With r2SCAN+rVV10, we obtain for RbGa2Al5O2N6 (space group Cmc2_1, no. 36) a shear modulus G of 85 GPa.
With r2SCAN+rVV10, we obtain for Re8OsSiAs20 (space group C2/m, no. 12) a theoretical band gap of 0.00 eV.
Calculations on BeSi4O9 (space group Ccc2, no. 37) with HSE06 yield a theoretical E_g (direct) of 7.81 eV.
Calculations on Ba27O26(O2) (space group I4/mmm) with HSE06 yield a theoretical E_g (direct) of 3.42 eV.
With r2SCAN+rVV10, we obtain for RbNaCa2I6 (space group C2/m, no. 12) a density of 3.67 g/cm³, a decomposition energy (negative if stable) of 32 meV/atom and an E_coh per atom of 3.24 eV atom⁻¹.
With r2SCAN, we obtain for HoIr2Si2 (space group P4/nmm) an equilibrium crystal shape (ECS) elongation of 1, a Wulff shape flatness of 1, a Wulff area ratio A_{hkl}/A_total for the dominant form of 52 %, an average surface energy of the equilibrium crystal shape of 1.78 J/m², a formation energy of a 5-nanometer particle of -0.922 eV atom⁻¹ and a Wulff shape sphericity Ψ of 0.95.
With r2SCAN+rVV10, we obtain for Sc2Zr8O19 (space group P-4m2, no. 115) a shear modulus G of 88 GPa and a tensile modulus of 233 GPa.
Calculations on TlLa6Hf10Se6S20 (space group C2/m, no. 12) with r2SCAN yield a K_0 of 37 GPa.
Calculations on Nb3PbC2S2 (space group R-3m, no. 166) with r2SCAN yield a mean atomic volume of 16.1 Å3/atom.
Calculations on KZnAs (space group P4/nmm, no. 129) with r2SCAN yield a mean atomic volume of 24.2 Å3/atom. As measured, KZnAs (P63/mmc) has a volume of 26.43 Å³/atom (diffraction).
With r2SCAN, we obtain for ScAl (space group Pm-3m, no. 221) (remark: the magnetic order is undecided) a maximum local magnetic moment of 0.65 μ_B, a saturation magnetization of 0.03 T and an unsigned degree of spin polarisation at E_F of 2 %.
With r2SCAN+rVV10, we obtain for BaSr2La2ThTe6 (space group P-4m2, no. 115) a ΔE_f of -1.76 eV atom⁻¹.